When C13H10BrNO2 (P-1) is calculated with HSE06, the calculated minimum vertical gap between the valence and conduction bands is 3.01 eV and the calculated band gap with SOC is 2.95 eV. We ran r²SCAN on Ta2AgAl3 (P63/mmc) and found that its volume per atom is 15.8 Å3/atom. When Ag4GaAl7 (P-3m1) is calculated with r²SCAN, the hyperbolic window width is 0.00 eV and the average interband contribution to Im(ε) in the 800–2500 nm range is 80. We ran r²SCAN on RhGeTe (P21) and found that its volume per atom is 20.1 Å3/atom. We ran r²SCAN on Sc2CrCo3 (P63/mmc) and found that its ratio of absorption cross-section to particle volume for a small sphere suspended in water at wavelengths of 400 to 700 nm is 14 μm²/μm³ and its ratio of absorption cross-section to particle volume for a small sphere suspended in water at wavelengths of 700 to 1350 nm is 4.2 μm²/μm³. We ran r²SCAN on Sr2Ca2Zn3 (R-3m) and found that its real part ε1 of the complex permittivity for 633 nm light is -6.2 and its ε″(633 nm) is 7.7. When LiSeBr4 (P-1) is calculated with r2SCAN+rVV10, the ΔE_hull is 55 meV per atom, the cohesion energy is 2.33 eV atom⁻¹ and the calculated density is 4.09 g/cm3. We ran r²SCAN on NpB2 (P6/mmm) and found that its volume per atom is 11.6 Å3/atom. In experiments on NpB2 (P6/mmm), the volume is 11.49 Å³/atom (diffraction).